MS2 run on orthorhombic SrPbO3 (Pnma) finished: mean atomic volume = 14.8 Å^3/atom [experiment: volume = 14.54 Å³/atom (diffraction)]
PBEsol run on Na₂In₂GeSe₆ (Cc) finished: mean atomic volume = 28.6 Å^3/atom [experiment: volume = 28.33 Å³/atom (293 K, diffraction)]
revPBE run on danburite (CaSi₂B₂O₈) finished: mean atomic volume = 11.1 Å^3/atom [experiment: volume = 10.46 Å³/atom (diffraction)]
revTPSS run on tetraindium tritelluride (Pnnm) finished: mean atomic volume = 31.4 Å^3/atom [experiment: volume = 31.62 Å³/atom (diffraction)]